Calculated properties

* MgHg3Te4 (space group R3m): r2SCAN (remark: without LO-TO splitting) top zone-centre optical mode 251 1/cm
* ZrTaPt (space group P4/nmm): MS1 atomic volume 18.7 Å³/atom
* Cu2ZnSnSeTe3 (space group Cm): vdW-DF2 atomic volume 31.1 Å³/atom
* Si (space group C2/m), +2% uniaxial strain along [100]: r2SCAN (remark: without LO-TO splitting) top zone-centre optical mode 539 1/cm; vs lab value: unstrained Si (diamond, Fd-3m): highest zone-centre phonon = 15.56 THz, or 519 cm⁻¹ (Raman spectroscopy)
* W$_2$SnS$_3$Se$_3$ (space group No. 8), (001) in-plane biaxial strain of +1.6%, no out-of-plane cell relaxation: HSE06+D3(BJ) calculated E$_g$ 0.83 eV
* CaHAs (space group Pnma): PBEsol atomic volume 18.3 Å³/atom
* Au$_2$ZnGeTe$_4$ (space group No. 121): PET-MAD-S 1.6 (machine-learned potential) shear modulus (VRH average) 15.46 GPa, VRH Young's modulus 42.10 GPa, c$_{11}$ 61.63 GPa, c$_{12}$ 44.19 GPa, c$_{13}$ 44.73 GPa, c$_{33}$ 66.39 GPa
* Ru2Al3 (space group I4/mmm), +2.25% shear strain between [100] and [001]: r2SCAN mean nearest-neighbour distance 2.526 Å, shortest bond length from Al to its first coordination sphere 2.502 Å, longest center-to-vertex distance in the Al coordination polyhedron 3.078 Å
* PdNiSn$_4$ (space group No. 123): LDA density of states within about 0.2 eV of the Fermi energy 0.425 states/eV per atom
* TiP-type molybdenum monocarbide, pressurized to 8 GPa: HISS atomic volume 9.9 Å³/atom
* TiPtS3Se (space group P3m1), +1.6% biaxial strain in the (0001) plane: rVV10 wavenumber of the lowest-lying optical phonon at the Brillouin zone centre (negative if imaginary) 33.18 1/cm
* Cu$_2$ZnSiSe$_2$Te$_2$ (space group No. 42), +2% axial strain in the [001] direction: PET-OMAD-S (machine-learned potential) (remark: without LO-TO splitting) top zone-centre optical mode 364 1/cm
* MgPb$_5$ZnTe$_7$ (space group No. 160): HSE06 calculated E$_g$ (direct) 1.456 eV
* Ga2AlN2P (space group P3m1): r2SCAN density of states within about 0.2 eV of the Fermi energy 0.059 states/eV per atom, free-carrier plasma energy averaged over all directions 1.720 eV, bare in-plane plasma frequency ω$_p$,ab 1.876 eV, ρ$_{0λ}$ averaged over transport directions 88.33 10⁻¹⁶ Ω m², ab-plane ρ × λ 70.85 10⁻¹⁶ Ω m², ρλ figure of merit for c-axis transport 174.3 10⁻¹⁶ Ω m²
* rock-salt zirconium(III) nitride (space group No. 225), (111)-plane biaxial strain: -0.8%: LAK atomic volume 12.3 Å³/atom; vs lab value: unstrained ZrN (Fm-3m): volume = 11.99 Å³/atom (diffraction)
* PtNiSi (space group No. 129): r2SCAN+rVV10 density of states within about 0.2 eV of the Fermi energy 0.104 states/eV per atom